| Crystal | Space group | Functional | V/N [Å³ per atom] | measured |
|---|---|---|---|---|
| KYbFeO3 | Cmcm | r2SCAN+U | 16.5 | - |
| Cu2Se3O6 | P-1, No. 2 | r2SCAN+rVV10 | 15.3 | - |
| Ni4In | I4/m, No. 87 | r2SCAN | 12.3 | - |
| LiMgScBr6 | P-31c, No. 163 | r2SCAN+rVV10 | 26.2 | - |
| Ba2Ga5Sn3 | C2/c | r2SCAN | 26.1 | - |
| C13H15ClMoO3 | P-1 | r2SCAN+rVV10 | 10.2 | - |
| KAgPuCl5 | C2/c | r2SCAN+rVV10 | 29.6 | - |
| C6H14Cl2CuN6O4 | P21/c, No. 14 | r2SCAN+rVV10 | 9.4 | volume 9.93 Å³/atom (293 K, diffraction) |
| CuHgH2F6 | P21/c | r2SCAN+U | 12.1 | - |
| Pd6ScO8 | Fm-3m | r2SCAN | 14.2 | - |
| CdTl2GePo4 | I-42m, No. 121 | r2SCAN+rVV10 | 33.3 | - |
| LaAlSe2 | Pm, No. 6 | r2SCAN | 25.0 | - |
| Sr2HfTe4 | Pbam | r2SCAN+rVV10 | 34.6 | - |
| C8H8Cl2CoN2S2 | C2/c | r2SCAN+rVV10 | 12.3 | volume 12.97 Å³/atom (293 K, diffraction) |
| MnV2O4 | P1 | r2SCAN+U | 11.1 | MnV2O4 (Fd-3m): volume 11.04 Å³/atom (diffraction) |
| Mg3Pd5Ag | P63/mcm, No. 193 | r2SCAN | 15.7 | - |
| Ba12Rh5Ag | C2/m, No. 12 | r2SCAN+rVV10 | 42.6 | - |
| CsBeScSe3 | Cmcm | r2SCAN+rVV10 | 26.2 | - |
| barium indate | I-42m, No. 121 | r2SCAN | 17.4 | Ba2In2O5 (Ima2): volume 16.97 Å³/atom (diffraction) |
| Ti5RhPd4 | P4/mmm, No. 123 | r2SCAN | 15.3 | - |
| Y2Pd4InSn3 | P-4m2, No. 115 | r2SCAN | 21.5 | - |
| Ca2Rh4Sn3 | Cmce, No. 64 | r2SCAN | 19.7 | - |
| Rb2Li2SrF7 | C2/m, No. 12 | r2SCAN | 14.1 | - |
| Ta2TeSe2 | C2/m, No. 12 | r2SCAN+rVV10 | 23.4 | - |
| Ag2CdCl6 | P21/c, No. 14 | r2SCAN+rVV10 | 23.9 | - |
| Ni5Pt4 | I4/mmm, No. 139 | r2SCAN | 12.9 | - |
| ZrPd9Cu2 | P4/mmm | r2SCAN | 14.8 | - |
| NiZn5 | P-62m, No. 189 | r2SCAN | 13.0 | - |
| Rb3Ce2TbS6 | C2/m | r2SCAN+rVV10 | 28.8 | - |
| Ce3NpZr2N6 | C2/m, No. 12 | r2SCAN | 14.4 | - |
| NaRh6Si4 | P-6m2, No. 187 | r2SCAN | 14.2 | - |
| YIr2Ga5 | Immm, No. 71 | r2SCAN | 17.6 | - |